Fe$_{8}$Co$_{7}$Ni (P4/mmm), biaxially strained by -2% in the (001) plane / DFT (PBE) / density of states N(E) averaged over approximately E$_{F}$ ± 0.4 eV 0.827 states/eV per atom / spin polarization near the Fermi level -60.30 % / max. atomic spin moment m$_{s}$ 2.795 μ_B / mean biaxial stress (tension positive) -3.159 GPa
MoSeTe (P6$_{3}$mc) / rVV10 / lattice parameter a 3.477 angstrom / cell length c 13.63 angstrom / density 7.040 g/cc / nearest-neighbor distance averaged over all atoms 2.642 angstrom
CdZnSSe (Pmm2) / r2SCANh / computed band gap 2.0 eV; vs measured: Cd0.5Zn0.5S0.5Se0.5 (wurtzite, P63mc): band gap = 2.45 eV (film, 300 K, optical transmission)
Sn$_{2}$SbVO$_{6}$ (Pmm2) / DFT-LDA / magnetization M 0.1 Bohr magnetons per atom
Cu2O (Pn-3m), -1.5% uniaxial strain along [111] / GW (G₀W₀@PBE) / computed smallest direct gap 1.237 eV; vs measured: unstrained Cu2O (Pn-3m): band gap = 2.1 eV (298 K)
SrTiO$_{3}$ (P6$_{3}$/mmc), biaxially strained by +2.4% in the (0001) plane / DFT (PBEsol) / strain perpendicular to the (0001) plane -1.397 %
MgZn$_{5}$O$_{6}$ (P31m), biaxially strained by -1% in the (10$\bar{1}$0) plane / DFT (PBE) / atomic volume 12 Å³/atom
IrCoAl$_{4}$ (Cmmm) / DFT (PBEsol) / enthalpy of formation -0.5 eV per atom